Simulation summary

LDA predicts that an isolated sheet of TaNbCSe2 (two layers, turned 180°, Se over Nb) (remark: doubtful) has a work function φ of 5.3 eV.
PBEsol gives SrPtSi2Ge [I4mm] a bulk modulus of 101 GPa.
r2SCAN gives TiVB2 [Pmc21, No. 26] (2 + 2 superlattice) a formation energy per atom of -0.9 eV per atom.
mBEEF predicts that EuLiTeF [P4/nmm] has a highest spin magnetic moment among all atomic sites of 6.761 Bohr magnetons.
PBEsol predicts that Cr3Si-type Mo3Si has a formation energy per atom of -0.4 eV per atom. In experiments on it, the formation enthalpy is -125.2 kJ/mol (298 K, combustion calorimetry).
PBEsol predicts that TiFe2Ga [P4/mmm] has a mean density of states in a window of roughly ±0.4 eV centred on EF of 1.151 states/eV per atom and a highest spin magnetic moment among all atomic sites of 0.281 Bohr magnetons.
PBEsol predicts that Mg4Ru2CuAg [P4/mmm] (2 + 2 superlattice) has a mean density of states in a window of roughly ±0.4 eV centred on EF of 0.498 states/eV per atom.
PBEsol predicts that Co2GaGe [Fm-3m] has a net magnetization of 0.3 Bohr magnetons per atom.
SCAN predicts that a sheet of InGaSe2 (two layers, turned 180°, Se over Se) has a calculated minimum direct band gap of 1.579 eV.
PET-OMat-S (machine-learned potential) predicts that Ta3FeNi [Cmmm] (1 + 1 superlattice) has a bulk modulus of 183 GPa.
Stillinger-Weber (force field) predicts that Cd3Zn3SeSTe4 [Pm, No. 6] (1 + 1 superlattice) has a volume of 28 Å^3/atom.
r²SCAN+rVV10 gives TaRu2In [Fm-3m, No. 225] (remark: doubtful: it includes the strain energy of another functional's geometry) a formation energy per atom of -0.4 eV per atom.
LAK predicts that CsKAu2Cl8 [C2, No. 5] (1 + 1 superlattice) (remark: doubtful) has a CBM effective mass of 8.00 mₑ.
r2SCAN predicts that WFe3 [Cmcm, No. 63] has a density of 11.65 g/cm^3, a nearest-neighbor distance averaged over all atoms of 2.499 Å, a unit cell dimension a of 5.838 Å, a b-axis lattice constant of 8.286 Å, a lattice parameter c of 4.140 Å and an average distance d_avg from W to the 14 nearest atoms of 2.711 Å.
vdW-DF-cx predicts that Nb2Ta2AlGa [P-6m2, No. 187] (1 + 1 superlattice) has a mean density of states in a window of roughly ±0.4 eV centred on EF of 0.734 states/eV per atom.
r²SCAN-L gives HfZrCN [P-6m2, No. 187] (2 + 2 superlattice) a calculated Eg of 0.0 eV.